Simulation summary

## orthorhombic Ba2ErInS5 (No. 36)
HSE06 results
remark: 4f levels left out
calculated minimum direct band gap: 2.75 eV

## trigonal CsInSnBr6 (No. 149)
HSE06 results
calculated minimum direct band gap: 3.17 eV
calculated electronic band gap E_g with SOC included: 2.87 eV
calculated smallest direct gap including spin–orbit coupling (SOC): 3.12 eV

## huntite-type GAB
HSE06 results
calculated minimum direct band gap: 7.28 eV
experiment: optical gap = 7.08 eV (UV transmission cut-off edge)

## orthorhombic Cu2Mo(NH3)4(CN)8 (No. 43)
HSE06 results
calculated minimum direct band gap: 2.97 eV

## monoclinic Ba2CeCu2Se5 (No. 12)
HSE06 results
calculated minimum direct band gap: 1.32 eV
calculated electronic band gap E_g with SOC included: 0.91 eV
calculated smallest direct gap including spin–orbit coupling (SOC): 1.15 eV

## monoclinic Bi2MgMnS4Br2 (No. 12)
HSE06 results
calculated minimum direct band gap: 2.53 eV
calculated electronic band gap E_g with SOC included: 1.95 eV

## monoclinic Na3Fe2SbO6 (No. 12)
HSE06 results
calculated minimum direct band gap: 2.29 eV
calculated electronic band gap E_g with SOC included: 2.24 eV

## tetragonal Rb2CuAuH6 (No. 139)
HSE06 results
calculated minimum direct band gap: 2.58 eV
calculated electronic band gap E_g with SOC included: 2.59 eV
calculated smallest direct gap including spin–orbit coupling (SOC): 2.62 eV

## monoclinic Sc2(SeO4)3 (No. 14)
HSE06 results
calculated minimum direct band gap: 6.12 eV
calculated electronic band gap E_g with SOC included: 6.12 eV

## monoclinic LiScAs2O7 (No. 5)
HSE06 results
calculated minimum direct band gap: 6.00 eV
calculated electronic band gap E_g with SOC included: 5.90 eV

## trigonal NaTlTeCl6 (No. 163)
HSE06 results
calculated minimum direct band gap: 3.09 eV
calculated electronic band gap E_g with SOC included: 2.61 eV
calculated smallest direct gap including spin–orbit coupling (SOC): 2.61 eV

## monoclinic CsBePuS3 (No. 11)
HSE06 results
calculated minimum direct band gap: 2.30 eV

## Ag2InGaTe4 (I-42m)
GW (G₀W₀@HSE06) results
calculated minimum direct band gap: 0.88 eV
QP renormalization factor Z_VBM: 0.76
QP renormalization factor Z_CBM: 0.78
experiment: AgGa0.5In0.5Te2 (alloy, I-42d): band gap = 1.16 eV (film, 295 K, optical absorption edge)

## triclinic C34H28Cl4Cu2N2O8 (No. 2)
HSE06 results
calculated minimum direct band gap: 4.01 eV

## triclinic C16H10N2O3 (No. 2)
HSE06 results
calculated minimum direct band gap: 4.01 eV
calculated electronic band gap E_g with SOC included: 4.02 eV

## hexagonal Pr3NbO4Cl6 (No. 176)
r²SCAN results
remark: 4f levels left out
calculated minimum direct band gap: 3.60 eV